| Formula | Symmetry | Functional | Mean atomic volume [Å³/atom] | lab value |
|---|---|---|---|---|
| V3AsN | Cmcm | r2SCAN+rVV10 | 12.0 | - |
| ScRhBi | F-43m | r2SCAN+rVV10 | 21.7 | - |
| SrGa2N2 | R-3m | HSE06 | 14.3 | - |
| InAl3(BO3)4 | R32 | r2SCAN | 8.8 | - |
| Y2Ru2Al | P4/mbm | r2SCAN | 19.9 | - |
| LiSr2TcH6 | Fm-3m | r2SCAN+rVV10 | 11.0 | - |
| NaPdPCl6 | P-1 | r2SCAN+rVV10 | 27.2 | - |
| scheelite-type potassium pertechnetate | - | r2SCAN | 16.8 | volume = 16.99 Å³/atom (diffraction) |
| Tl8B2Se6BrCl | Amm2 | r2SCAN | 31.1 | - |
| NaTaWS4 | Pmma | r2SCAN | 19.4 | - |
| ZrWRe2 | Fm-3m | r2SCAN | 16.4 | - |
| Li3La | Cmcm | r2SCAN | 25.8 | - |